L12 Ni3Sn (space group Pm-3m) | DFT (PBE) | average volume per atom: 13.0 Å³/atom; vs measured: volume = 13.03 Å³/atom (diffraction)
KIO2F2 (potassium difluoroiodate) (space group P-421m) | r2SCAN meta-GGA | enthalpy of formation: -1.54 eV atom⁻¹; vs measured: KIO2F2 (Pca21): formation enthalpy = -876.5 kJ/mol (298 K, solution calorimetry)
NaScTi2O6 (space group R3) | HSE06 hybrid DFT (remark: without LO-TO splitting) | ω_max(Γ): 830 1/cm
ZrCuGe2 (space group P4/nmm) | r2SCAN meta-GGA | enthalpy of formation: -0.51 eV atom⁻¹
RbAcS2 (space group R-3m) | HSE06 hybrid DFT | computed smallest valence-to-conduction band separation at the same k-point: 3.87 eV
PdGeSe (space group P213) | r²SCAN+rVV10 | average volume per atom: 18.5 Å³/atom
Hg3Tl4 (space group I-43d) | PBEsol, at 300 K with vibrations | vibrationally corrected PBEsol equilibrium volume at 300 K: 28.43 Å³/atom
Y5Pt2 (space group C2/c) | r2SCAN meta-GGA | enthalpy of formation: -0.86 eV atom⁻¹
RbCl5 (space group I4/mmm) | HSE06 hybrid DFT | computed smallest valence-to-conduction band separation at the same k-point: 3.87 eV
La2NBr2F (space group Ibam) | r2SCAN meta-GGA | net magnetization: 0.00 Bohr magnetons per atom
Rb2Sn2O3 (space group Pm-3m) | r²SCAN+rVV10 | hole effective mass in the heaviest direction: 0.56 m_e | vertical energy spacing from the valence band edge to the next band below: 0.78 eV | minimum energy separation to the next conduction band for states near the CBM: 0.54 eV | minimum VB1–VB2 splitting over states near the VBM: 0.70 eV | splitting between the spin-up and spin-down conduction band minima: 0.00 eV | abs(Ev↑ − Ev↓): 0.00 eV
RbAgTe (space group P63/mmc) | r²SCAN+rVV10 | average volume per atom: 33.4 Å³/atom